Simulation summary

HgZnS2 (P3m1), -1% biaxial strain in the (10-10) plane
functional: PET-OMAD-S+D3(BJ) (machine-learned potential)
volume per atom: 21.2 Å3/atom

rhombohedral GeTe, at 6 GPa
functional: RPBE
remark: without LO-TO splitting
highest optical phonon frequency at Γ: 119 cm^-1
measured: GeTe (R3m) at ambient pressure: highest zone-centre phonon = 123 cm⁻¹ (Raman)

CaF2-type CoSi₂, -1.5% biaxial strain in the (001) plane
functional: DFT (LDA)
density of states within about 0.2 eV of the Fermi energy: 0.328 states/eV per atom
average electron speed at the Fermi level: 7.705 10⁵ m/s
ΔE vs. the undeformed cell: 4.321 meV atom⁻¹
average in-plane stress (tensile positive): -3.745 GPa

PtSi (P6₃mc, No. 186)
functional: DFT (PBE)
ΔHf: -0.40 eV/atom
measured: PtSi (Pnma): formation enthalpy = -120 kJ/mol (298.15 K)

Ni₃Ag₃Sn₂ (Pmm2, No. 25), +0.5% biaxial strain in the (010) plane
functional: DFT (PBEsol)
unit-cell edge length a: 4.455 Å
b-axis length: 5.636 Å
length of lattice vector c: 4.873 Å
calculated density: 10.00 g/cm^3
nearest-neighbor distance averaged over all atoms: 2.706 Å
min. Ni–1NN distance: 2.635 Å

AuSb₄ (Ccce, No. 68)
functional: MACE-MPA-0 (machine-learned potential)
volume per atom: 27.3 Å3/atom

SrGd₂Rh₈B₆ (Fmmm, No. 69)
functional: PBE+U
net magnetic moment μ: 0.84 μ_B/atom

PtGe₃Se₃Te (P4/mmm, No. 123), +2% uniaxial strain along [110], other dimensions held
functional: DFT (r2SCAN)
theoretical band gap: 0.00 eV

CdSiP₂ (P4̄m2, No. 115), at 2 GPa
functional: HSEsol
theoretical band gap: 1.14 eV
measured: CdSiP2 (chalcopyrite, I-42d) at ambient pressure: band gap = 2.2 eV (0 K)

defect chalcopyrite ZnGa₂Se₄, +2% biaxial strain in the (001) plane
functional: DFT (PBEsol)
ε(0): 11.0

CsCl-type CoAl
functional: DFT (LDA)
remark: doubtful: it includes the strain energy of another functional's geometry
energy relative to the R3̄m ordering: -381.8 meV atom⁻¹

MgSiP2 (P3m1)
functional: DFT (r2SCAN)
remark: doubtful: so small a gap may close between the k-points
theoretical band gap: 0.06 eV
measured: MgSiP2 (chalcopyrite, I-42d): band gap = 2.34 eV (UV-vis-NIR transmittance)

delta-WN (P6̄m2, No. 187), -0.75% uniaxial strain along [11-20]
functional: DFT (PBE)
remark: without LO-TO splitting
highest optical phonon frequency at Γ: 461 cm^-1

HoV6Ge4Si2 (P6/mmm)
functional: DFT (PBE)
volume per atom: 15.2 Å3/atom

CaPbTi2O6 (P4/mmm)
functional: DFT (PBEsol)
calculated density: 6.206 g/cm^3
nearest-neighbor distance averaged over all atoms: 2.102 Å
unit-cell edge length a: 5.499 Å
length of lattice vector c: 3.885 Å
average distance from the Ca site to its 12 nearest neighbors: 2.729 Å

ordered Sn₀.₂₅Ge₀.₇₅Se, isolated sheet, -1.6% biaxial strain in its plane
functional: DFT (PBE)
remark: doubtful
ionization potential: 4.19 eV

SnGeSb₂Te₅ (Cm, No. 8), +2% biaxial strain in the (010) plane
functional: DFT (PBEsol)
theoretical band gap: 0.00 eV

CrGaS₂Cl₂, isolated sheet
functional: DFT (r2SCAN)
maximum site-projected spin moment: 2.975 Bohr magnetons

ZnMn₃O₇ (R3̄, No. 148), -2% biaxial strain in the (0001) plane
functional: DFT (PBEsol)
remark: doubtful
me*: 3.18 m_0

AlB₃N₄ (R3m, No. 160)
functional: LAK
hole eff. mass (directional harmonic avg.): 0.857 m_0

ZnHgSTe (Pmm2, No. 25)
functional: PET-OMat-S+D3(BJ) (machine-learned potential)
volume per atom: 26.8 Å3/atom

CoNi₄Si₁₀ (I4/m, No. 87), +1.5% shear strain between [001] and [100]
functional: PET-OMat-S (machine-learned potential)
ΔE vs. the undeformed cell: 0.594 meV atom⁻¹
shear stress component: 0.929 GPa

BaHfTi₂O₇ (Imma, No. 74), at 4 GPa
functional: MACE-MPA-0 (machine-learned potential)
volume per atom: 12.4 Å3/atom

Heusler MnPd₂Ge (Fm3̄m, No. 225)
functional: PET-OMat-S (machine-learned potential)
lowest ω_opt(Γ) (< 0 if imaginary): 96.92 cm^-1

Mg3Mn6Ge5 (P63/m)
functional: DFT (PBE)
net magnetic moment μ: 1.29 μ_B/atom

MgCdGa₄O₈ (F4̄3m, No. 216)
functional: GFN1-xTB (tight binding)
volume per atom: 11.6 Å3/atom

NaBaIn₃P₄ (P4̄3m, No. 215)
functional: MACE-MPA-0+D3(BJ) (machine-learned potential)
ΔHf: -0.20 eV/atom

CaMnO₂ (C2/m, No. 12), -1.6% biaxial strain in the (001) plane
functional: PET-OMat-S (machine-learned potential)
volume per atom: 12.4 Å3/atom

BaSrMn₂O₆ (P6̄m2, No. 187)
functional: DFT (LDA)
remark: not the ground state; doubtful: it includes the strain energy of another functional's geometry
ΔHf: -2.71 eV/atom

trigonal Te (P3₁21, No. 152), +2% biaxial strain in the (0001) plane, other dimensions held
functional: DFT (LDA)
remark: doubtful: the gap is so narrow that the bands may be crossed or inverted
theoretical smallest valence-to-conduction band gap at the same k-point: 0.049 eV
measured: unstrained Te (P3221): band gap = 0.33 eV

ZnAl2S4 (Fd-3m), -0.8% uniaxial strain along [110]
functional: PBE+rVV10L
hole eff. mass (directional harmonic avg.): 0.623 m_0

H2ZnO2, sheet
functional: DFT (r2SCAN)
electron affinity (EA): 1.11 eV